When ScCu<sub>3</sub>In<sub>2</sub>O<sub>6</sub> (No. 12) (biaxially strained by -1.2% in the (001) plane) is calculated with MACE-MPA-0 (machine-learned potential), the mean atomic volume is 13.7 Å3/atom. We ran PBEsol on Sr<sub>5</sub>Cr<sub>5</sub>Si<sub>6</sub> (No. 8) and found that its electronic DOS in a window of about ±0.4 eV centered on the Fermi energy is 0.603 states/eV per atom, its spin polarization ratio near the Fermi energy is 4.01 % and its maximum local spin moment is 2.477 μB. When Mg<sub>2</sub>ZnS<sub>3</sub> (No. 156) is calculated with PBE, the mean atomic volume is 22.1 Å3/atom. When Li2NiIn (F-43m) is calculated with r2SCAN, the mean atomic volume is 14.6 Å3/atom. We ran PBEsol on ScBi<sub>2</sub>InO<sub>6</sub> (No. 148) and found that its ΔH<sub>f</sub> is -1.93 eV atom⁻¹. We ran PBEsol on TiSi (Cmmm) (-0.8% uniaxial strain along [001]) and found that its lowest q = 0 optical phonon frequency ν<sub>opt</sub> (minus sign if imaginary) is 147.2 cm-1. We ran PBE on ScCdInO<sub>4</sub> (No. 74) (ε_[100] = -1.5%, uniaxial) (remark: doubtful) and found that its hole eff. mass (directional harmonic avg.) is 2.879 m0. We ran PBEsol on zinc-blende BP (No. 216) (remark: without LO-TO splitting) and found that its highest Γ-point phonon frequency is 811 cm-1. In the lab, BP (F-43m) shows a highest zone-centre phonon of 794 cm⁻¹ (zinc blende, 300 K, Raman scattering).